DFT results

Crystal & Space group & System & Theory & Calculated band-gap energy [eV] & observed \\
\hline
body-centered cubic lithium & - & (110) surface plane, d$_{slab}$ = 7.3 Å & PBE+D3(BJ) & 0.00 & bulk Li (bcc, Im-3m): band gap = 0 eV (a metal, no gap) \\
cubic ordered RbMg$_{0.5}$Zn$_{0.5}$H$_3$ & Fm$\bar{3}$m & - & GW (G0W0 from PBE) & 1.84 & - \\
BaAg2S2 & P-3m1 & - & PBE0@PBE & 2.68 & - \\
HfZrCl8 & P2 & - & LDA & 3.48 & - \\
monoclinic ordered In$_{0.5}$Ga$_{0.25}$Al$_{0.25}$N & Pm & - & HSE06@PBE & 2.04 & - \\
orthorhombic ordered Cd$_{0.25}$Zn$_{0.75}$Se$_{0.125}$S$_{0.625}$Te$_{0.25}$ & Cmm2 & - & HSE06@PBE & 1.67 & - \\
monoclinic ordered RuGe$_{0.5}$Si$_{0.5}$ & P2$_1$ & (100) surface plane, d$_{slab}$ = 9.5 Å & vdW-DF-cx & 0.00 & bulk RuGe0.5Si0.5 (alloy, P213): band gap = 0.2 eV (electrical transport) \\
tetragonal bismuth oxyselenide (Bi$_2$O$_2$Se) & I4/mmm & - & HSE06@PBE & 1.05 & - \\